Computed values

Task: estimate the r2SCAN+rVV10, with faces that a learned potential relaxed and DFT didn't result for orthorhombic La$_{2}$Ni$_{3}$ in Cmce.
Answer: formation energy of a 5 nm particle, from slabs that a learned potential relaxed and DFT didn't -0.082 eV per atom

Task: estimate the the study of a defect (r2SCAN+rVV10, against HSE06's band edges) result for interstitial Na in Bi2OS2 in P4/nmm.
Answer: defect's formation energy in mid-gap, under the growth that favours it 1.61 eV and interstitial's formation energy in mid-gap, from its element -0.42 eV

Task: estimate the DFT (r2SCAN) result for tetragonal TaRu in P4/mmm.
Answer: elongation of the equilibrium shape 1, flatness of the equilibrium shape 1.07, mean surface energy of the equilibrium shape 2.27 J/m², formation energy of a 5 nm particle -0.065 eV per atom and sphericity of the equilibrium shape 0.93

Q: What does DFT (r2SCAN) give for orthorhombic Pr$_{2}$Ni$_{7}$P$_{4}$ in Pmn2$_{1}$?
A: The volume is 14.1 Å³ per atom.
As measured, it has a volume of 13.99 Å³/atom (diffraction).